Within PBE+D3(BJ), B1 Ga1 P2 (P3m1) is found to have a volume of 15.8 Å³ per atom. Within GGA-PBEsol, Hg2 Se4 Ti1 (C2) is found to have a volume of 26.6 Å³ per atom. Within GGA-PBEsol, Co1 Pt3 Si4 (Pm) is found to have a volume of 14.0 Å³ per atom. PbSi5Ge6 (Cm) was studied in LDA, where its volume equals 21.8 Å³ per atom. Nb1 O4 Ti1 (Cmmm) was studied in GGA-PBE, where its volume equals 11.3 Å³ per atom. As2 Ni1 Te2 Zn1 (Pmn21) was studied in GGA-PBEsol, where its volume equals 24.4 Å³ per atom. Within SevenNet-l3i5 (machine-learned potential), Ba2 Hf1 O4 (I4/mmm) is found to have a volume of 17.1 Å³ per atom. SnGeSb2Te5 (Cm) was studied in PET-OMAD-S (machine-learned potential), where its volume equals 31.0 Å³ per atom. Within GGA-PBEsol, potassium tetrafluoropalladate(II) (I4/mmm) is found to have a volume of 16.9 Å³ per atom. Within GGA-PBEsol, SrTiO3 (P4mm) is found to have a volume of 11.8 Å³ per atom. In experiments on SrTiO3 (Pm-3m), the volume is 11.85 Å³/atom (diffraction). Within GGA-PBEsol, α-quartz GeO2 (P3221) is found to have a volume of 13.6 Å³ per atom. Measurements on it find a volume of 13.54 Å³/atom (298 K, diffraction). Within r²SCAN, ScGaN2 (P3m1) is found to have a volume of 13.0 Å³ per atom. rock-salt PbTe (Fm-3m) was studied in r²SCAN, where its volume equals 34.7 Å³ per atom. In the lab, it shows a volume of 33.73 Å³/atom (diffraction). Within LDA, Co1 Pt1 Ru2 Si8 (P2/m) is found to have a volume of 14.2 Å³ per atom. Within GGA-PBEsol, Hf2 O8 Si1 Sn1 (I-4m2) is found to have a volume of 11.9 Å³ per atom. KTl2Bi (Fm-3m) was studied in PET-MAD-S 1.6 (machine-learned potential), where its volume equals 33.4 Å³ per atom. Within GGA-PBEsol, ordered AlP0.6As0.4 (Imm2) is found to have a volume of 21.4 Å³ per atom. Al1 In4 P4 Sb1 (I-4) was studied in PBE+D3(BJ), where its volume equals 25.9 Å³ per atom. hexagonal tungstic oxide (P6/mmm) was studied in r²SCAN, where its volume equals 14.9 Å³ per atom. When WO3 (P6/mmm) is measured, the volume is 14.99 Å³/atom (diffraction). Within BLYP+D3(BJ), As4 In6 P1 Sb1 (Cm) is found to have a volume of 29.6 Å³ per atom. Within SevenNet-l3i5 (machine-learned potential), Mg3ZnO4 (Pm-3m) is found to have a volume of 9.8 Å³ per atom. Within GGA-PBEsol, PdSeS (Pca21) is found to have a volume of 19.7 Å³ per atom. Al2 In1 N3 (Cmc21) was studied in r²SCAN, where its volume equals 11.9 Å³ per atom. Co1 Mn1 (P-6m2) was studied in PET-OMat-S (machine-learned potential), where its volume equals 10.4 Å³ per atom.